Calculated properties

At the DFT-r2SCAN level, KOsSbO6 [Imma, No. 74] shows a volume of 14.6 Å³ per atom.

At the r²SCAN+rVV10 level, Ge2O3Cl2 [R-3] shows a volume of 20.5 Å³ per atom.

At the r²SCAN+rVV10 level, Ni(NH3)2Br2 [Imm2, No. 44] shows a volume of 11.2 Å³ per atom.

At the DFT-r2SCAN level, Na2SnTeO6 [P21/c, No. 14] shows a volume of 11.4 Å³ per atom. In experiments on it, the volume is 11.35 Å³/atom (diffraction).

According to DFT-PBE, copper tantalum telluride (Cu3TaTe4) [P-43m, No. 215] has a volume of 27.1 Å³ per atom.

According to DFT-r2SCAN, CaRuRh [Cmcm, No. 63] has a volume of 17.6 Å³ per atom.

At the r²SCAN+U+rVV10 level, NaMnSiO4 [Pnma, No. 62] shows a volume of 10.5 Å³ per atom.

At the DFT-PBE level, Na3VSe4 [P-421c, No. 114] shows a volume of 25.5 Å³ per atom.

According to r²SCAN+rVV10, Sr3AsN [Pnma] has a volume of 26.0 Å³ per atom.

According to r²SCAN+rVV10, Li2EuSn [Fm-3m, No. 225] has a volume of 21.4 Å³ per atom.

At the r²SCAN+rVV10 level, LiAu2I3 [C2/m, No. 12] shows a volume of 32.8 Å³ per atom.

At the DFT-r2SCAN level, NiMn2Cr2Se6 [C2/m] shows a volume of 19.8 Å³ per atom.

According to DFT-r2SCAN, TiFeAs [Pnma, No. 62] (spin-paired calculation) has a volume of 13.3 Å³ per atom.

At the r²SCAN+D4 level, N2S3O2 [C2/c] shows a volume of 17.1 Å³ per atom.

According to DFT-HSE06, RaBaHf2O6 [P63/mmc] has a volume of 15.9 Å³ per atom.

According to HSEsol, Rb2MgHfS4 [C2] has a volume of 31.2 Å³ per atom.

According to DFT-r2SCAN, Be2CrF6 [P-1, No. 2] has a volume of 13.2 Å³ per atom.

According to DFT-r2SCAN, monazite-type CaSO4 [P21/c] has a volume of 11.9 Å³ per atom. When CaSO4 (Cmcm) is measured, the volume is 12.72 Å³/atom (diffraction).

According to DFT-r2SCAN, Ba2Mn2GeAs3 [Pm, No. 6] has a volume of 25.4 Å³ per atom.

At the r²SCAN+U level, Ni2Fe5RuO12 [R32, No. 155] shows a volume of 10.2 Å³ per atom.

According to DFT-r2SCAN, ThSc2Hf6 [C2/m] (no spin) has a volume of 23.7 Å³ per atom.

According to r²SCAN+D4, antimony sulfobromide (SbSBr) [P3m1, No. 156] has a volume of 28.5 Å³ per atom. When SbSBr (Pnma) is measured, the volume is 26.01 Å³/atom (diffraction).

According to DFT-PBE, Li2AuBi [Cmcm, No. 63] has a volume of 21.4 Å³ per atom. Experiment gives Li2AuBi (F-43m) a volume of 18.38 Å³/atom (diffraction).

According to DFT-r2SCAN, ZnMn2O3 [I-4m2, No. 119] has a volume of 12.5 Å³ per atom.